First-principles data

Formula	Space group	Method	Computed band gap [eV]	measured
BiO₂ (bismuth dioxide)	C2/c, No. 15	an optimally tuned hybrid with spin-orbit coupling	2.13	optical gap 2.0 eV (at an unstated temperature)
RbNaNiAs2	Cmcm	DFT-HSE06	1.43	-
SrO (strontium oxide)	P3m1, No. 156	DFT-HSE06	0.29	SrO (phase not stated): band gap 5.7 eV (indirect, approximate)
LiAlSe₂ (lithium aluminum selenide)	I4̄2d, No. 122	HSEsol	3.82	LiAlSe2 (Pna21): band gap 3.6 eV (powder, optical band gap)
Ti2GeO6	C2/m	DFT-HSE06	3.91	-
CsBr₃ (cesium tribromide)	Pnma, No. 62	DFT-HSE06	3.27	-
CrTiP	Pnma, No. 62	DFT-r2SCAN	0.00	-
VHfF₆	Fm3̄m, No. 225	DFT-HSE06	4.00	-
SbCl₅ (antimony pentachloride)	P6₃/mmc, No. 194	DFT-HSE06	2.66	-
Hg₄TlF₅	P4/nmm, No. 129	DFT-HSE06	2.12	-
VCl₂F₂	I4/mmm, No. 139	r2SCAN+rVV10	0.85	-
NiBaP₂	Cmcm, No. 63	DFT-HSE06	1.35	-
HgCsCl₃	I4/mcm, No. 140	DFT-HSE06	1.35	-
K2FeF4	I4/mmm	DFT-HSE06	3.56	-
Ca2Mn3O8	C2/m	r2SCAN+U	2.04	-
RhYGe	Pnma, No. 62	DFT-r2SCAN	0.00	-